Computed values

crystal & space group & system & functional & remark & result & measured \\
\hline
Sn2S2SeTe & P3m1, #156 & - & LDA & - & DOS within ~0.4 eV of EF 0.268 states/eV per atom & - \\
rutile VO2(001) surface & P4_2/mnm, #136 & 4.3 Å thin film & r²SCAN & - & highest spin moment of any atom 0.918 μB & - \\
CdHgS2(11-20) surface & P3m1, #156 & 8.4 Å thin film & GGA-PBE & - & surface energy per unit area 0.22 J/m² & - \\
WAlN2(11-20) surface & P3m1, #156 & 5.9 Å thin film & GGA-PBEsol & - & mean distance to the closest neighbouring atom 1.873 angstrom; geometric slab thickness excluding atomic radii 4.616 angstrom; shortest interatomic distance 1.810 angstrom & - \\
CdZnSn2O6 & R3, #146 & neutral antisite Zn on the Cd sublattice, 40-atom host supercell & GGA-PBE & - & calculated largest spacing between adjacent energy levels near the Fermi level 1.065 eV; calculated energy gap between occupied and unoccupied states 1.065 eV & - \\
W2MoSi6(100) surface & Fmmm, #69 & 6.8 Å thin film & GGA-PBE & - & surface energy per unit area 2.23 J/m² & - \\
PbSi2Ge3(100) surface & I-4m2, #119 & 4.1 Å thin film & GGA-PBE & - & DOS within ~0.2 eV of EF 0.544 states/eV per atom & - \\
SnCSi6 & Pm, #6 & - & GGA-PBE & doubtful: it includes the strain energy of another functional's geometry & excess enthalpy over a mechanical mixture of P3m1 SnSi3 and P3m1 CSi3 22.30 meV atom⁻¹ & - \\
Hf4ZrSe9Te & P3m1, #156 & neutral Se monovacancy (site 5 of 9), 45-site supercell, all Δμ = 0 relative to the elemental phases & MACE-MPA-0 (machine-learned potential) & doubtful: it includes the strain energy of another functional's geometry & energy of formation 2.35 eV & - \\
AlGaO3 & R3c, #161 & neutral Al monovacancy, 40-atom host supercell & r²SCAN+D4 & - & calculated largest spacing between adjacent energy levels near the Fermi level 4.034 eV; calculated energy gap between occupied and unoccupied states 0.130 eV & AlGaO3 (alloy, R-3c): band gap = 6.45 eV (film, XPS energy-loss onset) \\
Na2ReI6 & R-3, #148 & freestanding sheet, 1 ML & rev-vdW-DF2 & - & ΔHf -0.73 eV atom⁻¹ & - \\
V2O2ClBr & Pmm2 & sheet, 1 layer & PBE+D3(BJ) & - & magnetic moment 0.67 μB/atom & - \\
SnPtSe3S & - & freestanding sheet & HSE & doubtful: it includes the strain energy of another functional's geometry & alloy formation energy referenced to the corresponding SnPtS4 and SnPtSe4 sheets 13.33 meV atom⁻¹ & - \\
BiSb3Se3Te3 & Cm & sheet, 2 layers & PBE0@PBE & - & electron affinity χ 4.28 eV & - \\
2H-ZnSe(10-10) surface & - & 6.9 Å thin film & GLLB-SC & - & calculated band gap 3.27 eV & bulk ZnSe (wurtzite, P63mc): band gap = 2.8 eV \\
MgPb(100) surface & C2/m, #12 & 11.0 Å thin film & vdW-DF2 & doubtful & DOS within ~0.2 eV of EF 0.477 states/eV per atom & - \\